{"compound": "InGa4P2As3", "space_group": "R3m, no. 160", "method": "PBEsol", "E_form [eV atom⁻¹]": -0.30}
{"compound": "Lu4Te3SeS3", "space_group": "C2", "method": "PET-OMAD-S+D3(BJ) (machine-learned potential)", "E_form [eV atom⁻¹]": -1.49}
{"compound": "HfZrTiS2Se4", "space_group": "Cm", "method": "HSE06+D3(BJ)", "remark": "doubtful: it includes the strain energy of another functional's geometry", "E_form [eV atom⁻¹]": -1.54}
{"compound": "VPt2Al", "space_group": "Fm-3m", "method": "r2SCAN+rVV10", "E_form [eV atom⁻¹]": -0.70}
{"compound": "Pt2Si", "space_group": "Fm-3m", "method": "r2SCAN", "E_form [eV atom⁻¹]": -0.76, "measured": "Pt2Si (I4/mmm): formation enthalpy = -190 kJ/mol (298.15 K, calorimetry)"}
{"compound": "MgLi2SiTe4", "space_group": "I-42m, no. 121", "method": "optB88-vdW", "E_form [eV atom⁻¹]": -0.66}
{"compound": "kesterite Ag2ZnSiS4", "method": "PET-OMAD-S (machine-learned potential)", "E_form [eV atom⁻¹]": -0.52}
{"compound": "BaRu2BGe2", "space_group": "P4/mmm, no. 123", "method": "SOGGA", "E_form [eV atom⁻¹]": -0.43}
{"compound": "Ga2AlBP4", "space_group": "R3m, no. 160", "method": "PET-MAD-S 1.6 (machine-learned potential)", "E_form [eV atom⁻¹]": -0.39}
{"compound": "MgYCu2", "space_group": "Fm-3m", "method": "PBEsol", "E_form [eV atom⁻¹]": -0.18}
{"compound": "Ba2CuAgGe6", "space_group": "Amm2", "method": "OFR2", "E_form [eV atom⁻¹]": -0.38}
{"compound": "Ta2Zr5", "space_group": "I4/mmm, no. 139", "method": "PBEsol", "E_form [eV atom⁻¹]": 0.06}
{"compound": "SnGeSSe3", "space_group": "P3m1, no. 156", "method": "rVV10", "E_form [eV atom⁻¹]": -0.22}
{"compound": "Ga5AlSb5As", "space_group": "P3m1, no. 156", "method": "HSE06", "E_form [eV atom⁻¹]": -0.28}
{"compound": "CsLiGeF6", "space_group": "P312, no. 149", "method": "optB88-vdW", "E_form [eV atom⁻¹]": -2.94}
{"compound": "Cs2KNa3H4F2", "space_group": "C2", "method": "PBEsol", "E_form [eV atom⁻¹]": -1.00}